{"formula": "L12-ordered CrPt₃", "xc": "rVV10", "volume [Å³ per atom]": 15.5, "experiment": "volume 14.52 Å³/atom (diffraction)"}
{"formula": "OsTe2", "sg": "Pa-3", "xc": "r2SCAN meta-GGA", "volume [Å³ per atom]": 22.5, "experiment": "volume 21.81 Å³/atom (diffraction)"}
{"formula": "C54 Si₂Ti", "xc": "AM05", "volume [Å³ per atom]": 13.7, "experiment": "volume 14.14 Å³/atom (diffraction)"}
{"formula": "BrFeO₅Te₂", "sg": "#14", "xc": "revTPSS", "volume [Å³ per atom]": 16.8, "experiment": "volume 16.67 Å³/atom (291 K, diffraction)"}
{"formula": "rock-salt CaSe", "sg": "Fm-3m", "xc": "RPBE", "volume [Å³ per atom]": 27.6}
{"formula": "B2 TiCo", "sg": "Pm-3m", "xc": "LAK", "volume [Å³ per atom]": 14.2}
{"formula": "AlO₈Te₂V", "sg": "#14", "xc": "RPBE", "remark": "it relaxed far from the starting structure", "volume [Å³ per atom]": 16.6, "experiment": "volume 13.05 Å³/atom (298 K, diffraction)"}
{"formula": "Cl₃Y", "sg": "#12", "xc": "revTPSS", "volume [Å³ per atom]": 39.1, "experiment": "volume 31.05 Å³/atom (diffraction)"}
{"formula": "δ-NTa", "xc": "AM05", "volume [Å³ per atom]": 10.4, "experiment": "NTa (P6/mmm): volume 11.28 Å³/atom (diffraction)"}
{"formula": "BaFe12O19", "sg": "P63/mmc", "xc": "DFT (PBEsol)", "volume [Å³ per atom]": 9.4, "experiment": "volume 10.75 Å³/atom (diffraction)"}
{"formula": "S₃SnZr", "sg": "#62", "xc": "LAK", "volume [Å³ per atom]": 26.2, "experiment": "volume 23.63 Å³/atom (295 K, diffraction)"}
{"formula": "AgK₂S₄V", "sg": "#70", "xc": "DFT (PBE)", "volume [Å³ per atom]": 27.4, "experiment": "volume 26.18 Å³/atom (diffraction)"}
{"formula": "PdIn", "sg": "Pm-3m", "xc": "r²SCAN+rVV10", "volume [Å³ per atom]": 17.2}
{"formula": "AlB2-type LuB2", "sg": "P6/mmm", "xc": "DFT (PBEsol)", "volume [Å³ per atom]": 10.9, "experiment": "volume 11.26 Å³/atom (diffraction)"}
{"formula": "BaS₂Sn", "sg": "#14", "xc": "r²SCAN+D3", "volume [Å³ per atom]": 28.9, "experiment": "volume 28.57 Å³/atom (diffraction)"}
{"formula": "Cs2Hg3S4", "sg": "Ibam", "xc": "BLYP", "volume [Å³ per atom]": 34.7, "experiment": "volume 29.19 Å³/atom (293 K, diffraction)"}
{"formula": "antifluorite Li2Se", "sg": "Fm-3m", "xc": "r²SCAN+rVV10", "volume [Å³ per atom]": 17.7, "experiment": "volume 18.05 Å³/atom (diffraction)"}
{"formula": "Gd3Ga5O12", "sg": "Ia-3d", "xc": "BEEF-vdW", "volume [Å³ per atom]": 12.4, "experiment": "volume 11.87 Å³/atom (diffraction)"}
{"formula": "CrO₂Pd delafossite", "xc": "DFT (PBE)", "volume [Å³ per atom]": 11.3}
{"formula": "KY(TeO3)2", "sg": "Pnma", "xc": "RPBE", "volume [Å³ per atom]": 20.4, "experiment": "volume 17.39 Å³/atom (298 K, diffraction)"}
{"formula": "A15 GeNb₃", "xc": "r²SCANh", "volume [Å³ per atom]": 16.9, "experiment": "volume 17.25 Å³/atom (diffraction)"}
{"formula": "B6O", "sg": "R-3m", "xc": "optB86b-vdW", "volume [Å³ per atom]": 7.4, "experiment": "volume 7.37 Å³/atom (diffraction)"}
{"formula": "CrCs₂O₄", "sg": "#62", "xc": "HSEsol", "volume [Å³ per atom]": 20.6, "experiment": "volume 20.71 Å³/atom (diffraction)"}
{"formula": "MgO₅Te₂", "sg": "#60", "xc": "HSE06 hybrid DFT", "volume [Å³ per atom]": 14.6, "experiment": "volume 14.44 Å³/atom (295 K, diffraction)"}
{"formula": "Os", "sg": "P63/mmc", "xc": "BLYP", "volume [Å³ per atom]": 14.9, "experiment": "volume 13.98 Å³/atom (diffraction)"}
{"formula": "gray antimony (Sb)", "xc": "r²SCANh", "volume [Å³ per atom]": 31.6, "experiment": "volume 30.21 Å³/atom (299 K, diffraction)"}
{"formula": "monoclinic WO2", "sg": "P21/c", "xc": "vdW-DF-cx", "volume [Å³ per atom]": 11.1, "experiment": "volume 11.09 Å³/atom (diffraction)"}
{"formula": "inyoite (CaB₃O₃(OH)₅·4H₂O)", "xc": "BLYP", "volume [Å³ per atom]": 9.1}
{"formula": "L21 MnPd₂Sn", "xc": "PET-OMat (a learned potential that was trained on PBE), at its own relaxed structure and not DFT's", "volume [Å³ per atom]": 16.6, "experiment": "volume 16.25 Å³/atom (diffraction)"}
{"formula": "NiPS3", "sg": "C2/m", "xc": "AM05", "remark": "it relaxed far from the starting structure", "volume [Å³ per atom]": 27.7}
{"formula": "Bi₂Ge₃O₉", "sg": "#176", "xc": "vdW-DF-cx", "volume [Å³ per atom]": 14.9, "experiment": "volume 14.86 Å³/atom (diffraction)"}
{"formula": "zircon LuO₄V", "xc": "BEEF-vdW", "volume [Å³ per atom]": 13.3, "experiment": "volume 12.80 Å³/atom (298 K, diffraction)"}